ScTeCl, 2D slab, lattice parameters set to GaTeCl values; r²SCAN; CBM depth below vacuum: 5.2 eV
Ga2Al3As4Bi [R3m]; PBE; calculated bandgap: 0.0 eV
Sc2LuAlO6 [P-6m2]; LDA (remark: doubtful: it includes the strain energy of another functional's geometry); enthalpy of formation: -3.6 eV atom⁻¹
GaScO3 [R3c], uniaxial strain ε = -1.6% along [11-20]; PBE; mean atomic volume: 11 Å3/atom
ordered InP0.25As0.25Sb0.5 [P3m1], -2.25% (0001) biaxial strain; PBE; elastic strain energy: 9.905 meV per atom; average in-plane normal stress (+ tensile, − compressive): -2.236 GPa
CoPt3Ge4 [Pm]; MACE-MPA-0 (machine-learned potential); K0: 150 GPa
nickel monoaluminide (NiAl) [P4/mmm], lattice parameters set to TiAl values; PBEsol; net magnetization: 0.0 Bohr magnetons per atom
Zn3S2Te [P3m1]; LDA; mean atomic volume: 21 Å3/atom
Zn2SeTe [R3m]; PBE (remark: without LO-TO splitting); highest optical phonon frequency at Γ: 199 cm⁻¹
Na2TlFeF6 [P21/c]; r²SCAN; maximum atom-resolved spin moment: 4.290 Bohr magnetons
rocksalt silicon carbide [Fm-3m]; PBEsol; a: 4.037 Å; mass per unit volume: 4.048 g/cc; mean nearest-neighbour distance: 2.018 Å; shortest C–X distance (X in the first shell): 2.018 Å; largest C–ligand distance in the first coordination shell: 2.018 Å; vs experiment: SiC (4H, P63mc): density 3.2 g/cm³
CuPt-ordered GaAlAs2 [R3m], -1% biaxial strain in the (0001) plane; PW91; mean atomic volume: 23 Å3/atom
MoNbWC3 [P3m1]; MACE-MPA-0 (machine-learned potential); mean atomic volume: 11 Å3/atom
NiPt [P-6m2], uniaxial strain ε = +1.2% along [0001]; r²SCAN; net magnetization: 0.6 Bohr magnetons per atom; vs experiment: unstrained Ni0.5Pt0.5 (alloy, Fm-3m): saturation moment per atom 0.22 μB (average moment per atom)
K6CSe [P-6m2]; PET-MAD-S 1.6 (machine-learned potential); minimum optical phonon frequency ω_min at the Γ point (imaginary modes negative): 14.58 cm⁻¹
ordered Ta0.25Nb0.75N [Pmm2]; PBE; a: 2.911 Å; length of lattice vector b: 2.913 Å; cell length c: 10.32 Å; mass per unit volume: 9.783 g/cc; mean nearest-neighbour distance: 2.225 Å; shortest Ta–X distance (X in the first shell): 2.219 Å